DFT results

| compound | space group | system | functional | remark | electron effective mass [m_0] | experimental value |
|---|---|---|---|---|---|---|
| orthorhombic Be<sub>3</sub>ZnO<sub>4</sub> | Amm2, No. 38 | - | r²SCAN | - | 0.47 | - |
| rhombohedral Tl<sub>3</sub>AsS<sub>3</sub> | R3m, No. 160 | - | PBEsol | - | 0.31 | - |
| monoclinic Sn<sub>3</sub>GeSi<sub>2</sub>N<sub>8</sub> | Pm, No. 6 | uniaxial [001] strain of +2%, laterally clamped | PBEsol+D3 | - | 0.22 | - |
| Li2TaNbO6 | R3 | +2.25% biaxial strain in the (11-20) plane, other dimensions held | PBEsol | - | 1.03 | - |
| orthorhombic CrSBr | Pmmn, No. 59 | - | PBE | doubtful | 0.55 | - |
| cadmium thiogallate (CdGa<sub>2</sub>S<sub>4</sub>) | - | - | SCAN | - | 0.23 | electron mass = 0.19 m_e (single crystal, in the basal plane, 10 K, analysis of measured exciton spectra) |
| monoclinic Al<sub>3</sub>B<sub>5</sub>N<sub>8</sub> | C2, No. 5 | - | BLYP | - | 1.06 | - |
| monoclinic GaAl<sub>2</sub>PAs<sub>2</sub> | Cm, No. 8 | (001)-plane biaxial strain: -1.5% | PBEsol | - | 0.33 | - |
| tetragonal PbTi<sub>2</sub>SnO<sub>6</sub> | P4/mmm, No. 123 | - | LDA | doubtful | 0.65 | - |
| trigonal Cd<sub>3</sub>Pb<sub>3</sub>S<sub>5</sub>Se | P3m1, No. 156 | - | r²SCAN | - | 0.81 | - |
| orthorhombic SiO<sub>2</sub> | Ima2, No. 46 | (100)-plane biaxial strain: +0.75% | PBEsol | - | 0.61 | SiO2 (amorphous): electron mass = 0.5 m_e (film, tunnelling effective mass, thermally grown thin oxide, Fowler-Nordheim tunnelling) |
| trigonal SnGeSi<sub>2</sub>O<sub>8</sub> | P3, No. 143 | +2.4% biaxial strain parallel to (0001), zero out-of-plane strain | r²SCAN | - | 0.65 | - |
| trigonal ordered Ga<sub>0.625</sub>Al<sub>0.375</sub>Se | P3m1, No. 156 | +2% biaxial strain parallel to (0001), zero out-of-plane strain | PBE+D3(BJ) | - | 0.13 | - |
| monoclinic SrC<sub>2</sub>N<sub>2</sub>S<sub>2</sub> | C2/c, No. 15 | (001)-plane biaxial strain: -1% | PBEsol | doubtful | 1.48 | - |
| ScInN2 | P4/mmm | - | PBEsol | - | 0.12 | - |
| PbSi3C4 | Amm2 | - | GLLB-SC | - | 0.32 | - |